Within PET-OMat-S (machine-learned potential), SrO2 in Pnma (-1.6% biaxial strain in the (001) plane) is found to have a volume of 17.6 A^3/atom. In experiments on unstrained SrO2 (I4/mmm), the volume is 13.76 Å³/atom (diffraction).

In4Ga2N3As3 in P3m1 (+1.5% biaxial strain in the (0001) plane) was studied in PBEsol, where its volume equals 20.1 A^3/atom.

Within r2SCAN+D3(BJ), MgGeO₃ in No. 99 is found to have a volume of 11.1 A^3/atom. Measurements on MgGeO3 (C2/c) find a volume of 10.88 Å³/atom (293 K, diffraction).

the mercury zinc telluride HgZn₄Te₅ in No. 160 was studied in PBEsol, where its volume equals 29.2 A^3/atom.

Within HSE06, CuIn4 in Im-3m is found to have a volume of 24.7 A^3/atom.

Within SG4, TiRhPtCu in Pmmm (at 4.5 GPa) is found to have a volume of 13.3 A^3/atom.

Within HSE06+D3, C₁₀H₄N₂S₂ in No. 2 is found to have a volume of 12.9 A^3/atom. Experimentally, it has a volume of 12.78 Å³/atom (173 K, diffraction).

Within r2SCAN, Ti3MoCo2Cu2 in P4mm is found to have a volume of 13.4 A^3/atom.

Within rev-vdW-DF2, Re₅S₂Se₄Te₄ in No. 156 is found to have a volume of 21.2 A^3/atom.

Ag3Sn in Imm2 was studied in optB88-vdW, where its volume equals 19.7 A^3/atom. Experiment gives Ag3Sn (Pmmn) a volume of 18.49 Å³/atom (diffraction).

Within PBEsol, the Fe-Pb compound Fe₃Pb in No. 194 is found to have a volume of 14.3 A^3/atom.

Zr₂InN MAX phase (+1.6% (0001) biaxial strain) was studied in PBEsol, where its volume equals 17.4 A^3/atom.

Within PBEsol, Ti3C2Si in P63/mmc (at 3 GPa) is found to have a volume of 11.6 A^3/atom. Experimentally, Ti3C2Si (P63/mmc) at ambient pressure has a volume of 11.89 Å³/atom (diffraction).

ZrAu2 in Cmmm was studied in r2SCAN, where its volume equals 18.5 A^3/atom.

Within rev-vdW-DF2, Ni₂TeSe₃ in No. 6 is found to have a volume of 19.1 A^3/atom.

Within HSE06+D3(BJ), the magnesium scandium arsenide Mg₂ScAs₂ in No. 164 (-2% (101̄0) biaxial strain) is found to have a volume of 19.2 A^3/atom.